First-principles data

r2SCAN+rVV10 run on ordered CuGa0.5Al0.5SeS (space group C2, #5) finished: shear modulus μ = 35 GPa, tensile modulus = 91 GPa
r²SCAN run on GaN2Ti4 (space group Cmcm, #63) finished: shear modulus μ = 121 GPa, tensile modulus = 300 GPa
r2SCAN+rVV10 run on As2Mg2Sr6Te5 (space group R-3m, #166) finished: shear modulus μ = 27 GPa, tensile modulus = 67 GPa
r²SCAN run on TiW2MnFe5Al3 (space group I-4m2) finished: shear modulus μ = 164 GPa, tensile modulus = 402 GPa
r2SCAN+rVV10 run on Na3Se4V (space group P21/c, #14) finished: shear modulus μ = 9 GPa, tensile modulus = 25 GPa
r2SCAN+rVV10 run on GeIn2Li4MgS6Te2 (space group P2, #3) finished: shear modulus μ = 17 GPa, tensile modulus = 46 GPa
r²SCAN run on Y2CrO6 (space group C2/c) finished: shear modulus μ = 37 GPa, tensile modulus = 101 GPa
r2SCAN+U run on Fe12O32P7Si (space group P1, #1) finished: shear modulus μ = 44 GPa, tensile modulus = 115 GPa
r²SCAN run on Er3Ge3Ru2 (space group Cmcm, #63) finished: shear modulus μ = 64 GPa, tensile modulus = 161 GPa
r2SCAN+rVV10 run on NH4Tl3Ge4Cl12 (space group P1) finished: shear modulus μ = 4 GPa, tensile modulus = 10 GPa
r²SCAN run on skutterudite Ir2S3Sn3 finished: shear modulus μ = 67 GPa, tensile modulus = 168 GPa
r²SCAN run on As2KRh2 (space group I4/mmm, #139) finished: shear modulus μ = 32 GPa, tensile modulus = 80 GPa
r²SCAN run on O5SnTh2 (space group P-3m1, #164) finished: shear modulus μ = 55 GPa, tensile modulus = 133 GPa
r²SCAN run on NaSe4Ti (space group P21/c, #14) finished: shear modulus μ = 12 GPa, tensile modulus = 31 GPa
r²SCAN run on orthorhombic MgN2Si (space group Pna21, #33) finished: shear modulus μ = 114 GPa, tensile modulus = 284 GPa; vs observed: shear modulus = 113 GPa (powder), Young's modulus = 281 GPa (powder)
r2SCAN+rVV10 run on Cd14GeTe16 (space group P1, #1) finished: shear modulus μ = 13 GPa, tensile modulus = 35 GPa